First-principles data

formula & space group & case & lab value & method & result \\
\hline
orthorhombic zinc germanium dinitride & Pna2_1 & [100] axis strained uniaxially by +2.25% & ZnGeN2 (Pna21): a = 5.467, b = 6.446, c = 5.191 Å (powder XRD, on the paper's own axes) & r2SCAN meta-GGA & lattice constant a 5.576 Å; lattice constant b 6.385 Å; lattice constant c 5.177 Å; density 5.984 g/cm³; mean distance to the nearest neighbour 1.906 Å; shortest distance from N to its first shell of neighbours 1.858 Å \\
InSc3B2N6 & Amm2 & - & - & r2SCAN meta-GGA & volume 10.9 Å³/atom \\